Calculated properties

[PBEsol+DMFT] Mn2AgSnS4 (I-42m): computed VBM–CBM gap = 0.0 eV
[HSE06+D3(BJ)] rhombohedral titanium diselenide (R-3m), at 4 GPa: computed VBM–CBM gap = 0.0 eV; vs lab value: TiSe2 (1T, normal state (1x1x1), P-3m1) at ambient pressure: band gap 0.08 eV (300 K, ARPES)
[HSE] tetragonal ordered Mg0.4Hg0.6Te (I-4m2), -0.8% biaxial strain in the (001) plane: computed VBM–CBM gap = 1.1 eV
[HSE] triclinic ZnIn3AsTe4 (P1), P1 order with 44% unlike pairs: computed VBM–CBM gap = 1.4 eV
[DD-r²SCANH] triclinic C10H4O2Se4 (P-1): computed VBM–CBM gap = 2.4 eV
[DD-r²SCANH] orthorhombic potassium aluminate, -1.6% biaxial strain in the (001) plane: computed VBM–CBM gap = 8.3 eV
[optB88-vdW] TiPt3SiGe (P-6m2): computed VBM–CBM gap = 0.0 eV
[HSE] hexagonal LaTlSeTe (P-6m2): computed VBM–CBM gap = 1.9 eV